DFT results

At the GGA-PBEsol level, ZrTiO$_{4}$ in #11 shows a calculated band gap of 3.09 eV. In experiments on ZrTiO4 (alloy, Pbcn), the band gap is 3.65 eV (diffuse reflectance at room temperature).
According to PBE+D3(BJ), Na$_{2}$Ba$_{2}$H$_{3}$F$_{3}$ in #115 (at 12 GPa) has a calculated band gap of 3.69 eV.
At the GW (G₀W₀@PBE) level, S in #152 shows a calculated band gap of 3.06 eV. Experiment gives S (Fddd) a band gap of 2.5 eV.
According to GGA-PBE, Heusler LiNi$_{2}$Sn has a calculated band gap of 0.00 eV.